tetragonal LaC$_{2}$, (110) facet, film thickness 8.4 Å by GGA-PBE => work function 2.44 eV
Ga3AlO6 [Cm] by GGA-PBE => computed widest gap near the Fermi level 2.795 eV, computed gap between filled and empty levels 2.795 eV; vs experimental value: Al0.5Ga1.5O3 (alloy, monoclinic beta, C2/m): band gap 5.15 eV (film, XPS energy loss onset)
MgO [Fm-3m] by r²SCAN => volume 9.2 Å³ per atom; vs experimental value: volume 9.35 Å³/atom (300 K, diffraction)
Ga$_{2}$La [Imma] by vdW-DF-C09 => volume 22.4 Å³ per atom; vs experimental value: Ga2La (P6/mmm): volume 23.72 Å³/atom (293 K, diffraction)